Simulation summary

Calculations on LiMnSb [P4/nmm] with r2SCAN+rVV10 yield a largest atomic moment of 4.24 μB, a magnetisation of 0.00 T, a size of the spin polarisation at Fermi level of 0.0 % and a lead of parallel spins over the best other order of -183 meV per magnetic atom.
Calculations on thorium ditelluride [No. 62] (gap: G0W0, wavelength: 1064, thickness: 500) with r2SCAN+rVV10 yield a calculated Kane energy of the transition across the least direct gap of 0.00 eV.
With r2SCAN+rVV10, we obtain for In3SeS2 [No. 8] a mean electron effective mass of 0.16 m_e.
With r2SCAN, we obtain for Mg4Nb2O9 [P-3c1] a density of 4.39 g/cm³, an energy above competing phases of -16 meV/atom and a cohesive energy of 6.02 eV/atom.
Calculations on La2Os2I [No. 194] with r2SCAN+rVV10 yield a density of 9.09 g/cm³, an energy above competing phases of -40 meV/atom, a cohesive energy of 6.08 eV/atom and a states at Fermi level of 1.18 per eV per atom.
Calculations on W2KrS4 [P-6m2] with r2SCAN+rVV10 yield a net magnetic moment of 0.00 μB/atom.
With r2SCAN+rVV10, we obtain for Ta4AsTe4 [No. 124] a volume of 29.8 Å³/atom.
With r2SCAN, we obtain for TaS [P63/mmc] a volume of 15.3 Å³/atom.
Calculations on Ruddlesden–Popper Sr3Zr2O7 [No. 36] with r2SCAN+rVV10 yield a formation energy of -3.54 eV/atom.
Calculations on zirconium monochloride [No. 166] with r2SCAN yield a volume of 23.6 Å³/atom. In the lab, it shows a volume of 22.37 Å³/atom (diffraction).
Calculations on Cs2TlAsO3 [No. 160] (temperature: 300, carriers: holes, doping: 19) with r2SCAN yield a holes' deformation potential of 0.6 eV, an electronic permittivity, as AMSET was given it of 3.8, a static permittivity, as AMSET was given it of 9.8, a polar phonon's effective energy of 27 meV and a longitudinal modulus, as AMSET was given it of 40 GPa.
Calculations on Ac3AgGeO7 [No. 173] with r2SCAN yield a calculated band gap of 2.29 eV.
With r2SCANh, we obtain for Tl2CuIn3Se6 [R3m] a calculated band gap of 0.61 eV.
With r2SCAN+rVV10, we obtain for BaNiTe2 [No. 129] a formation energy of -1.08 eV/atom.
Calculations on LaOs2Si2 [No. 139] with PBEsol yield a resistivity at 300 K of a square wire 8 nm wide of 19.7 μΩ cm.
Calculations on zinc metavanadate [No. 6] with r2SCAN yield a static dielectric constant of 10.0. When ZnV2O6 (C2/m) is measured, the static permittivity is 14.6 (polycrystal, microwave dielectric measurement).
Calculations on Li2SiTe3 [No. 36] with r2SCAN+rVV10 yield a calculated Kane energy of the transition across the least direct gap of 0.12 eV and a calculated height of the onset of absorption above the band gap of 0.37 eV.
With r2SCAN+rVV10, averaged at 300 K, we obtain for Cs2Sn2O3 [No. 221] a mean hole mass of 0.65 mₑ.
With PBEsol, we obtain for SnPO3F [Cc] a largest longitudinal piezoelectric stress coefficient of 0.59 C/m², a hydrostatic piezoelectric coefficient of 43.9 pC/N and a largest coupling of a longitudinal thickness vibration of 32.2 %.
With r2SCAN, we obtain for AcPdSn [No. 187] a net magnetic moment of 0.00 μB/atom.
Calculations on lead fluoride [No. 31] with r2SCAN yield a formation energy of -2.53 eV/atom. In the lab, PbF2 (PbCl2 type, Pnma) shows a formation enthalpy of -666 kJ/mol, or -2.3 eV/atom.
Calculations on Mg2PI [No. 166] with r2SCAN yield a mean electron effective mass of 0.48 m_e.
Calculations on potassium hexachloroplumbate [No. 147] with r2SCAN+rVV10 yield a volume of 27.6 Å³/atom.
Calculations on BaLaOs2N4 [No. 139] with r2SCAN yield a volume of 15.2 Å³/atom.